DFT results

Crystal, Space group, System, Functional, Calculated band gap [eV], experiment
In₂GaAsSb₂, Imm2, -, revPBE+D3, 0.00, -
(010) Ge₂N₂O surface, Cmc2₁, 11.7 Å slab, HSE06@PBE, 3.01, -
MgSnGeSiN4, P1, -, GLLB-SC, 2.93, -
(112̄0) KYS₂ surface, R3̄m, 6.1 Å slab, r2SCAN+D3(BJ), 2.16, "KYS2 (R-3m): band gap 4.01 eV (doped, band edge in photoluminescence excitation)"
ordered Sc₀.₈Ga₀.₂N, C2/m, -, HSE06, 1.33, -
(0001) beta-germanium nitride surface, P6₃/m, 4.7 Å slab, HSE06@PBE, 1.25, -
(100) B₃As₂Sb surface, Imm2, 3.5 Å slab, revPBE, 1.00, -
(0001) Ba₃GaN₃ surface, P6₃/m, 11.4 Å slab, PBE0@PBE, 2.21, -
Sn2SbCl, R-3m, -, SCAN, 0.00, -
ordered Sb₂Se₁.₅Te₁.₅, Pm, "2D sheet, 1L", LDA, 0.45, bulk Sb2Se1.5Te1.5 (alloy): optical gap 0.09 eV (optical properties)
Pb2SnSeTe2, P-3m1, -, optB88-vdW, 0.42, -
Sc₃In₂GaN₆, C2/m, -, HSEsol, 1.29, -